First-principles data

When intermetallic PtCu [C2] (lattice parameters set to NiCu values) is calculated with PBEsol, the N(E) within ~0.2 eV of EF is 0.551 states/eV per atom.
We ran BLYP on intermetallic Pt2Al3 [P-3m1] and found that its E_form is -1.14 eV per atom. In experiments on it, the formation enthalpy is -475 kJ/mol (quoted from the de Boer and Pretorius compilations).
When intermetallic NbNi2Sn [Fm-3m] is calculated with LDA, the bulk modulus is 206 GPa.
When the tantalum nickel silicide TaNiSi [Pnma] is calculated with r2SCAN, the N(E) within ~0.4 eV of EF is 0.539 states/eV per atom.
We ran PBEsol on C15 UIr2 and found that its c44 is 125.2 GPa, its largest on-site spin moment is 1.097 Bohr magnetons, its ν_VRH is 0.320, its speed of sound (longitudinal, polycrystalline) is 4.455 km s⁻¹, its polycrystalline transverse sound velocity is 2.295 km s⁻¹ and its Debye temperature ΘD from the average sound velocity is 296.9 K. In the lab, it shows a Debye temperature of 227 K (MgCu2 type, polycrystal, calorimetric, low-temperature specific heat).
When intermetallic AuAl [Cmmm] is calculated with rSCAN, the average volume per atom is 16.9 Å^3/atom.
We ran r2SCAN+D3(BJ) on C12H12Br4CuN2 [P-1] and found that its D_calc is 2.518 g/cm^3, its avg. NN distance rNN is 1.314 Å, its a is 6.754 Å, its lattice parameter b is 7.501 Å, its cell length c is 8.389 Å and its average of the 3 shortest interatomic distances from the Br site is 2.569 Å. When it is measured, a = 6.244, b = 7.459, c = 9.59 Å (single crystal, 120 K, single-crystal X-ray diffraction, on the paper's own axes).
When HfV3O6 [R-3] is calculated with r2SCAN, the average volume per atom is 11.9 Å^3/atom.
We ran MACE-MPA-0 (machine-learned potential) on Ti4CoRh [P4/mmm] and found that its average volume per atom is 14.9 Å^3/atom.
We ran rev-vdW-DF2 on montroydite (HgO) [Pnma] and found that its G_VRH is 13.93 GPa, its Young's modulus (Voigt–Reuss–Hill average) is 37.63 GPa and its ν_VRH is 0.351.
We ran rev-vdW-DF2 on the magnesium copper fluoride MgCu2F12 [P-4m2] (under 2 GPa) (remark: doubtful: the gap is so narrow that the bands may be inverted) and found that its harmonic mean of the directional hole effective masses is 1.946 m₀.
We ran HSE06 on intermetallic Ta7Co [Pm-3] (remark: doubtful: it includes the strain energy of another functional's geometry) and found that its E_form is 0.08 eV per atom.
When BaVNiP2 [I-4m2] (+2% biaxial strain in the (001) plane) is calculated with PBEsol, the E_strain is 6.737 meV atom⁻¹ and the mean in-plane normal stress in the tension-positive convention is 2.967 GPa.
We ran HSE06 on Cu6Si2O7 [C2/m] and found that its computed electronic band gap is 1.55 eV.
When intermetallic Sr2Zn3Ga4Pb [P-4m2] (+0.8% strain applied along the [110] axis) is calculated with r2SCAN, the N(E) within ~0.2 eV of EF is 0.325 states/eV per atom, the E_strain is 0.202 meV atom⁻¹ and the uniaxial normal stress (compression negative) is 0.623 GPa.
When the potassium zinc arsenide KZnAs [P63/mmc] (lattice parameters set to RbZnAs values) is calculated with TASK, the harmonic mean of the directional hole effective masses is 0.172 m₀.
When NbCo [R-3m] is calculated with PBEsol+SOC, the net magnetic moment μ is 0.46 Bohr magnetons per atom.
We ran PBEsol on the hafnium molybdenum nitride Hf4MoN4 [I4/m] (lattice parameters set to Hf4ZrN4 values) and found that its N(E) within ~0.2 eV of EF is 0.295 states/eV per atom, its G_VRH is 130.8 GPa, its Young's modulus (Voigt–Reuss–Hill average) is 322.8 GPa, its c11 is 349.0 GPa, its c12 is 129.9 GPa and its c13 is 86.39 GPa.
When the lithium iridium selenide LiIrSe2 [P-3m1] (under 4 GPa) is calculated with PBEsol, the G_VRH is 50.08 GPa, the Young's modulus (Voigt–Reuss–Hill average) is 126.1 GPa, the c11 is 202.0 GPa, the c12 is 78.02 GPa and the c13 is 51.80 GPa.
When ReWCr10 [P-1] is calculated with HSE06, the average volume per atom is 11.9 Å^3/atom.
When SiHBr3 [P63] (under 2 GPa) is calculated with r2SCAN, the computed minimum direct band gap is 5.002 eV.
When intermetallic V2CoSn [Immm] is calculated with PET-OMat-S (machine-learned potential), the average volume per atom is 14.2 Å^3/atom.
When intermetallic MoWCo3 [Cc] is calculated with HISS, the computed electronic band gap is 0.00 eV.
When intermetallic Y3CoZn2Al3 [P-62m] is calculated with r2SCAN, the average volume per atom is 19.5 Å^3/atom.